DFT results

| formula | space group | case | functional | remark | result | observed |
|---|---|---|---|---|---|---|
| GaAl3P3As | Amm2, orthorhombic | - | GGA-PBEsol | - | E_f -0.5 eV per atom | - |
| Ba2HfZrO6 | Fm-3m, cubic | - | GGA-PBEsol | - | cell volume per atom 15 Å³ per atom | - |
| RaPbSeO6 | P312, trigonal | on the lattice of RaPbTeO6 | r²SCAN | - | average nearest-neighbor distance 1.993 angstrom; average distance from the Se site to its 6 nearest neighbors 1.839 angstrom | - |
| Pd2Sn3 | P-3m1, trigonal | - | SG4 | without LO-TO splitting | ω_max(Γ) 145 cm⁻¹ | - |
| NiAs-type NbS | - | -3% biaxial strain in the (10-10) plane | LAK | - | D(E) averaged from about 0.2 eV below to about 0.2 eV above EF 0.633 states/eV per atom; mean Fermi velocity ⟨vF⟩ 5.449 10⁵ m/s; elastic strain energy 27.59 meV per atom; average in-plane normal stress (+ tensile, − compressive) -8.971 GPa | - |
| PtAs2 | C2/c, monoclinic | - | r²SCAN | without LO-TO splitting | ω_max(Γ) 291 cm⁻¹ | - |
| Y3As2Bi | P-3m1, trigonal | +1.6% biaxial strain in the (0001) plane | DFT-LDA | - | computed bandgap energy 0.0 eV | - |
| Ca2Pd3Ga | R-3m, rhombohedral | - | GGA-PBEsol | - | E_f -0.8 eV per atom | - |
| Rb6OTe2 | Fm-3m, cubic | - | N12 | - | hole effective mass mh* harmonically averaged over directions 0.646 m_0 | - |
| ZnHgTe2 | P3m1 | -3% biaxial strain in the (11-20) plane | GGA-PBEsol | - | lowest q = 0 optical phonon frequency ν_opt (minus sign if imaginary) 14.22 cm⁻¹ | - |
| Pb2Sn2SeTe3 | R3m | -1% biaxial strain in the (0001) plane | r²SCAN | - | cell volume per atom 32 Å³ per atom | - |
| TiRh2Ni | P4/mmm | - | r2SCAN+rVV10 | - | E_f -0.6 eV per atom | - |
| AgCu2Ga | P4/mmm, tetragonal | - | HSE | doubtful: it relaxed to a cell whose proportions differ from the given one's by over 8%; without LO-TO splitting | ω_max(Γ) 203 cm⁻¹ | - |
| Al2In2PAsSb2 | Cm, monoclinic | -1% uniaxial strain along [100] | GGA-PBEsol | without LO-TO splitting | ω_max(Γ) 353 cm⁻¹ | - |
| CrB-type ScSi | Cmcm, orthorhombic | - | DFT-LDA | - | D(E) averaged from about 0.4 eV below to about 0.4 eV above EF 0.548 states/eV per atom | - |
| LaAg3Si | Cm, monoclinic | on the lattice of LaAg3Ga | GGA-PBEsol | - | D(E) averaged from about 0.2 eV below to about 0.2 eV above EF 0.437 states/eV per atom; direction-averaged Drude plasma frequency 3.461 eV; mean ρ0 × λ over crystal directions 22.12 10⁻¹⁶ Ω m² | - |
| In2Ga2SbAs3 | C2, monoclinic | - | r²SCAN | - | mean bond length at the As site for 4-fold coordination 2.566 angstrom; mean bond length at the Sb site for 4-fold coordination 2.708 angstrom | - |
| Ti6PtTe2 | P-62m | - | mBEEF | - | E_f -0.7 eV per atom | - |
| NiAs-type SnCu | - | +4.5% shear strain between [0001] and [11-20] | r²SCAN | without LO-TO splitting | ω_max(Γ) 229 cm⁻¹ | - |
| chalcopyrite ZnGeAs2 | I-42d, tetragonal | - | HSE | without LO-TO splitting | ω_max(Γ) 279 cm⁻¹ | highest zone-centre phonon = 276 cm⁻¹ (room-temperature micro-Raman) |
| Hg4S2SeTe | I-4 | - | Stillinger-Weber (force field) | - | cell volume per atom 28 Å³ per atom | - |
| B8 AlAs | - | +1.2% biaxial strain in the (0001) plane | GGA-PBEsol | - | D(E) averaged from about 0.2 eV below to about 0.2 eV above EF 0.184 states/eV per atom; mean Fermi velocity ⟨vF⟩ 7.148 10⁵ m/s; elastic strain energy 1.758 meV per atom; average in-plane normal stress (+ tensile, − compressive) 1.575 GPa | - |
| SrS3 | P-421m | - | r2SCAN+D3(BJ) | - | E_f -1.3 eV per atom | - |
| Ta | Im-3m | -1% uniaxial strain along [001] | r²SCAN | - | in-plane ρ0 × λ (⊥ c) 4.394 10⁻¹⁶ Ω m²; ρ0λ along c 4.235 10⁻¹⁶ Ω m²; elastic strain energy 0.550 meV per atom; uniaxial normal stress (compression negative) -1.230 GPa | - |
| Au3TaTe4 | P-43m | - | GGA-PBEsol | doubtful: two programs disagree under PBEsol | linear CTE α_avg (300 K) 8.740 ×10⁻⁶ K⁻¹ | - |
| In3AlP3As | Amm2, orthorhombic | +2.4% biaxial strain in the (010) plane | r²SCAN | - | cell volume per atom 26 Å³ per atom | - |
| ZrMo2C | Cmmm | - | HSE | - | D(E) averaged from about 0.2 eV below to about 0.2 eV above EF 0.548 states/eV per atom; mean Fermi velocity ⟨vF⟩ 3.857 10⁵ m/s | - |
| InMgBi | F-43m, cubic | at 3 GPa | GGA-PBEsol | - | cell volume per atom 28 Å³ per atom | - |
| InAlS2 | Ima2 | - | DFT-LDA | - | cell volume per atom 22 Å³ per atom | - |
| MoW3O12 | P4, tetragonal | - | HSE | - | E_f -2.0 eV per atom | - |
| irarsite (IrAsS) | P213 | - | r2SCAN+D3(BJ) | - | static dielectric constant ε0 17 | - |
| Mg2Hg2SSe3 | P3m1, trigonal | -2% biaxial strain in the (10-10) plane | PET-OMAD-S (machine-learned potential) | - | lowest q = 0 optical phonon frequency ν_opt (minus sign if imaginary) 16.39 cm⁻¹ | - |